DFT results

r2SCAN run on Al0.67Sc0.33N (wurtzite, compensated vacancies, cation sites 2.08% vacant, N sites 2.08% vacant), stress-free, one quasi-random Al31Sc16N47 cell finished: cell parameter a = 3.280 Å, unit-cell edge c = 4.981 Å
r²SCAN+rVV10 run on perovskite modification of PrScO3, stress-free, space group Pnma, pseudocubic axes a ≤ b ≤ c finished: lattice parameter along the a axis = 4.013 Å, unit-cell dimension b = 4.029 Å, cell parameter along the c axis = 4.029 Å, volume per formula unit = 65.10 Å3
PBEsol run on wurtzite Al0.67Sc0.33N in which Ca replaces 2.08% of the cations and O replaces 2.08% of the anions, stress-free, one quasi-random Al31Sc16CaN47O cell (remark: not checked against measurements) finished: cell parameter a = 3.285 Å, unit-cell edge c = 4.963 Å
PBEsol run on O-doped wurtzite Al0.67Sc0.33N with O on 12.5% of anion sites and charge-compensating vacancies on 4.17% of cation sites, stress-free, one quasi-random Al30Sc16N42O6 cell (remark: not checked against measurements) finished: cell parameter a = 3.278 Å, unit-cell edge c = 4.941 Å
LDA run on perovskite SrTiO3:Al,F (1 Al_Ti + 1 F_O per 8 f.u.), lowest arrangement found, stress-free, space group P1, pseudocubic axes a ≤ b ≤ c (remark: not checked against measurements) finished: lattice parameter along the a axis = 3.829 Å, unit-cell dimension b = 3.847 Å, cell parameter along the c axis = 3.858 Å, volume per formula unit = 56.81 Å3, average bond angle at anions shared by neighboring octahedra = 171.2 °, max(abs(α − 90°), abs(β − 90°), abs(γ − 90°)) = 0.1 °
PBEsol run on rutile-type TiO2 with 2 Sc and 1 W substituted on the Ti sublattice per 8-formula-unit cell, lowest arrangement found, stress-free, space group Imm2, the ideal rutile cell's axes a ≤ b (remark: not checked against measurements) finished: lattice parameter along the a axis = 4.657 Å, unit-cell dimension b = 4.657 Å, cell parameter along the c axis = 3.015 Å, volume per formula unit = 32.68 Å3, max(abs(α − 90°), abs(β − 90°), abs(γ − 90°)) = 1.2 °
LDA run on RP-structured Sr5Ti4O13, (001) film clamped to the lattice of SrVO3, space group Ccce, the ideal Ruddlesden-Popper cell's axes a ≤ b (remark: not checked against measurements) finished: lattice parameter along the a axis = 3.776 Å, unit-cell dimension b = 3.776 Å, cell parameter along the c axis = 36.064 Å, volume per formula unit = 257.13 Å3, average bond angle at anions shared by neighboring octahedra = 169.9 °
r2SCAN run on indium-doped zinc blende Al0.67Sc0.33N, 8.33 at.% on the cation sublattice, stress-free, one quasi-random Al28Sc16In4N48 cell (remark: not checked against measurements) finished: cell parameter a = 4.587 Å
r²SCAN+rVV10 run on polar orthorhombic (Pca21) HfO2 with Gd on 12.5% of the cation sites, Si on 6.25% of the cation sites and compensating vacancies on 3.12% of the O sites, stress-free, one quasi-random Hf26Gd4Si2O62 cell (remark: not checked against measurements; the polar phase is strongly distorted) finished: cell parameter a = 5.283 Å, cell length b = 5.070 Å, unit-cell edge c = 5.108 Å
r2SCAN run on wurtzite-structure GaN, (0001) film at +3% biaxial strain (remark: not checked against measurements) finished: cell parameter a = 3.279 Å, unit-cell edge c = 5.110 Å
PBEsol run on wurtzite GaN with 50% Sc on the cation sublattice, the Sc atoms filling neighboring basal planes in turn, stress-free, Ga24Sc24N48 cell finished: cell parameter a = 3.333 Å, unit-cell edge c = 5.300 Å
PBEsol run on rs-AlN with 25 cation% Ca and 12.5 cation% V, stress-free, one quasi-random Al30Ca12V6N48 cell (remark: not checked against measurements) finished: cell parameter a = 4.332 Å
r2SCAN run on yttrium-doped wurtzite Al0.75Sc0.25N (16.7% of cation sites), (0001) film at +3% biaxial strain, one quasi-random Al28Sc12Y8N48 cell (remark: not checked against measurements) finished: cell parameter a = 3.455 Å, unit-cell edge c = 4.873 Å
r²SCAN+rVV10 run on the 180° domain wall on (10-10) in wurtzite Al0.926Sc0.037B0.037N, the zigzag inversion boundary IDB*, one random arrangement of 216 sites finished: single-domain lattice constant a = 3.102 Å, lattice parameter c of a single domain = 4.951 Å
r²SCAN+rVV10 run on (Li, Al)-codoped w-ZnO with Li on 25% and Al on 25% of cation sites, stress-free, one quasi-random Zn24Li12Al12O48 cell (remark: not checked against measurements) finished: cell parameter a = 3.157 Å, unit-cell edge c = 5.032 Å
r²SCAN+rVV10 run on boron-doped wurtzite GaN (8.33% of cation sites), (0001) film at -1% biaxial strain, one quasi-random Ga44B4N48 cell (remark: not checked against measurements) finished: cell parameter a = 3.094 Å, unit-cell edge c = 5.119 Å
LDA run on anatase TiO2 with 1 La for Ti and 1 Ta for Ti in 8 formula units, lowest arrangement found, stress-free, space group P1, the ideal anatase cell's axes a ≤ b (remark: not checked against measurements) finished: lattice parameter along the a axis = 3.735 Å, unit-cell dimension b = 3.765 Å, cell parameter along the c axis = 10.394 Å, volume per formula unit = 36.53 Å3, max(abs(α − 90°), abs(β − 90°), abs(γ − 90°)) = 1.4 °
LDA run on polar orthorhombic (Pca21) HfO2 with Si on 6.25% of the cation sites and uncompensated vacancies on 3.12% of the O sites, stress-free, one quasi-random Hf30Si2O62 cell (remark: not checked against measurements) finished: cell parameter a = 5.180 Å, cell length b = 4.943 Å, unit-cell edge c = 4.937 Å
r²SCAN+rVV10 run on Ti-doped rocksalt Al0.67Sc0.33N with Ti on 6.25% of cation sites and charge-compensating cation vacancies on 2.08%, stress-free, one quasi-random Al28Sc16Ti3N48 cell (remark: not checked against measurements) finished: cell parameter a = 4.227 Å
r²SCAN+rVV10 run on (Mg, Si)-codoped w-AlN with Mg on 16.7% and Si on 16.7% of cation sites, (0001) film at +2% biaxial strain, one quasi-random Al32Mg8Si8N48 cell (remark: not checked against measurements) finished: cell parameter a = 3.179 Å, unit-cell edge c = 4.919 Å
r2SCAN run on lanthanum-doped wurtzite GaN (16.7% of cation sites), (0001) film at 0% biaxial strain, one quasi-random Ga40La8N48 cell (remark: not checked against measurements) finished: cell parameter a = 3.322 Å, unit-cell edge c = 5.344 Å
r²SCAN+rVV10 run on polar orthorhombic (Pca21) ZrO2 with Sr on 3.12% of the cation sites and compensating vacancies on 1.56% of the O sites, (001) film at -2% biaxial strain, one quasi-random Zr31SrO63 cell (remark: not checked against measurements) finished: cell parameter a = 5.176 Å, cell length b = 4.965 Å, unit-cell edge c = 5.176 Å
PBEsol run on perovskite modification of LaErO3, stress-free, space group Pnma, pseudocubic axes a ≤ b ≤ c finished: lattice parameter along the a axis = 4.178 Å, unit-cell dimension b = 4.178 Å, cell parameter along the c axis = 4.194 Å, volume per formula unit = 73.18 Å3
r²SCAN+rVV10 run on cation-substituted wurtzite AlN with 25 Mg and 25 Hf atoms per 100 cation sites and all dopants in every other cation layer perpendicular to the c axis, stress-free, Al24Mg12Hf12N48 cell (remark: not checked against measurements) finished: cell parameter a = 3.293 Å, unit-cell edge c = 5.139 Å
r2SCAN run on BiZr [Cmcm], axes a < b < c finished: unit-cell edge length a = 3.893 Å, unit cell dimension b = 10.838 Å, unit-cell edge length c = 14.447 Å [lab value: a = 3.858, b = 10.77, c = 14.325 Å (293 K, diffraction, on the paper's own axes)]
r²SCAN+rVV10 run on perovskite SrTiO3 with 1 La for Sr and 1 Al for Ti in 4 formula units, lowest arrangement found, (001) film at -3% biaxial strain, space group P2, pseudocubic axes a ≤ b (remark: not checked against measurements; for one orientation of the dopants) finished: lattice parameter along the a axis = 3.749 Å, unit-cell dimension b = 3.749 Å, cell parameter along the c axis = 3.978 Å, volume per formula unit = 55.92 Å3, average bond angle at anions shared by neighboring octahedra = 170.0 °
r²SCAN+rVV10 run on polar orthorhombic (Pca21) HfO2 with Mg on 3.12% of the cation sites and compensating vacancies on 1.56% of the O sites, (111) film at +1% biaxial strain, one quasi-random Hf31MgO63 cell (remark: not checked against measurements) finished: cell parameter a = 5.249 Å, cell length b = 5.040 Å, unit-cell edge c = 5.068 Å
r2SCAN run on Cu4Y3Si4 [Immm], axes a < b < c finished: unit-cell edge length a = 4.128 Å, unit cell dimension b = 6.526 Å, unit-cell edge length c = 13.662 Å
LDA run on Ruddlesden-Popper phase Sr3Ti2O7 with 1 Zr substituted for Ti in a cell of 2 formula units, stress-free, space group C2, the ideal Ruddlesden-Popper cell's axes a ≤ b (remark: not checked against measurements; its symmetry isn't settled) finished: lattice parameter along the a axis = 3.880 Å, unit-cell dimension b = 3.881 Å, cell parameter along the c axis = 20.414 Å, volume per formula unit = 153.68 Å3, average bond angle at anions shared by neighboring octahedra = 170.1 °
PBEsol run on B-substituted Al0.75Sc0.25N in the layered hexagonal phase, kept flat, with B at 8.33% cation-site occupancy, clamped to the wurtzite phase's (0001) plane at +1% biaxial strain, one quasi-random Al32Sc12B4N48 cell (remark: not checked against measurements) finished: cell parameter a = 3.243 Å, unit-cell edge c = 4.478 Å
r2SCAN run on Mg-doped Al0.67Sc0.33N in the planar-constrained layered hexagonal phase (6.25% cation substitution, compensating vacancies at 2.08% of N sites), stress-free, one quasi-random Al29Sc16Mg3N47 cell (remark: not checked against measurements) finished: cell parameter a = 3.461 Å, unit-cell edge c = 4.288 Å
r2SCAN run on layered hexagonal (held flat) Al0.75Sc0.25N with La on 16.7% of the cation sites, clamped to the wurtzite phase's (0001) plane at +2% biaxial strain, one quasi-random Al28Sc12La8N48 cell (remark: not checked against measurements) finished: cell parameter a = 3.437 Å, unit-cell edge c = 4.791 Å